Calculated properties

[DFT-PBEsol] BeH2 in P3_121: volume = 7.3 Å³ per atom; vs experiment: BeH2 (Ibam): volume = 8.09 Å³/atom (diffraction)
[GFN1-xTB (tight binding)] In6AlP7 in I-4m2: volume = 25.7 Å³ per atom
[SevenNet-l3i5 (machine-learned potential)] GaBP2 in P-4m2: volume = 15.3 Å³ per atom
[MACE-MPA-0 (machine-learned potential)] BiSbO2Se2 in Cmmm (remark: doubtful: it relaxed to a cell whose proportions differ from the given one's by over 8%): volume = 21.7 Å³ per atom